Calculated properties

In2ClI (space group Amm2), +1.5% uniaxial strain along [010]; LDA (VWN); theoretical Eg^dir 1.145 eV
trigonal GST124; hybrid DFT (HSE06) (remark: doubtful: the step to a band edge, which was taken from another method's bands, may not hold here); theoretical Eg^dir 0.556 eV
Bi2Te2Se, sheet; PBE+D4; theoretical Eg^dir 1.200 eV
LuCs3Cl3Br3 (space group R3m, no. 160), pressure: 1 GPa; PBE0@PBE; theoretical Eg^dir 6.474 eV
CdTe (space group P63mc); DFT-PBE; theoretical Eg^dir 0.799 eV [lab value: CdTe (β, F-43m): band gap = 1.44 eV (300 K)]
ScGa3O6 (space group Cm); TPSS; theoretical Eg^dir 2.753 eV
HfZrO4 (HZO) (space group P-4m2, no. 115), -3% isotropic strain within the (100) plane; DFT-PBEsol; theoretical Eg^dir 4.082 eV
GeSiO4 (space group Cmmm, no. 65), -1% isotropic strain within the (001) plane; DFT-PBEsol; theoretical Eg^dir 3.182 eV
C (carbon) (space group P43212, no. 96); DFT-PBEsol; theoretical Eg^dir 5.455 eV [lab value: C (diamond): smallest direct gap = 7.3 eV (E0' transition)]
LiAlS2 (lithium aluminum disulfide) (space group P3m1, no. 156), +3% isotropic strain within the (0001) plane; WC; theoretical Eg^dir 1.224 eV
InGaN2 (space group P3m1), at 8 GPa; HSEsol; theoretical Eg^dir 1.454 eV [lab value: In0.5Ga0.5N (alloy, wurtzite, P63mc): band gap = 1.75 eV (film, 295 K, optical absorption)]
AlInSc2N4 (space group Pmmm, no. 47), pressure: 20 GPa; DFT-PBEsol; theoretical Eg^dir 0.695 eV
ScTaO4 (space group Pc); vdW-DF-C09; theoretical Eg^dir 3.159 eV
NaInO2 (space group R-3m), -1% uniaxial strain along [11-20]; DFT-PBEsol; theoretical Eg^dir 2.062 eV [lab value: unstrained NaInO2 (R-3m): band gap = 3.9 eV (powder)]
SiGe (space group I-4m2, no. 119); PBE0; theoretical Eg^dir 1.828 eV
PdBr2 (palladium bromide) (space group C2/c, no. 15), shear strain of +3.6% between the [001] and [010] directions; GW (G₀W₀@LDA); theoretical Eg^dir 1.972 eV
SiO2 (silicon dioxide) (space group C2221, no. 20); DFT (LDA); theoretical Eg^dir 5.506 eV [lab value: SiO2 (P42/mnm): optical gap = 8.75 eV (single crystal, 290 K, optical absorption threshold)]
Zn3MgS4 (space group P3m1, no. 156), +1.5% biaxial strain in (0001), no Poisson relaxation; hybrid DFT (HSE06); theoretical Eg^dir 3.469 eV [lab value: Zn0.75Mg0.25S (alloy, P63mc): band gap = 3.95 eV (film, 300 K, optical transmission)]
MoSTe (space group R3m, no. 160), +1.2% isotropic strain within the (0001) plane; HSE06@PBE; theoretical Eg^dir 1.954 eV
SnSi2O6 (space group C222), at 10 GPa; PBE0@PBE; theoretical Eg^dir 5.658 eV
BaFCl (space group F-43m, no. 216), pressure: 4 GPa; DFT-PBE; theoretical Eg^dir 6.211 eV
2H-tin(IV) sulfide, +1.6% biaxial strain in (0001), no Poisson relaxation; GW (G₀W₀@LDA); theoretical Eg^dir 2.235 eV [lab value: unstrained SnS2 (CdI2 type, P-3m1): smallest direct gap = 2.88 eV (single crystal, forbidden direct transitions, optical absorption)]
LuNbO4 (lutetium niobate) (space group P-4m2, no. 115), fixed VNbO4 cell; DFT-PBEsol; theoretical Eg^dir 1.874 eV
TiSnBa2O6 (space group P4mm, no. 99); PBEsol+U; theoretical Eg^dir 2.610 eV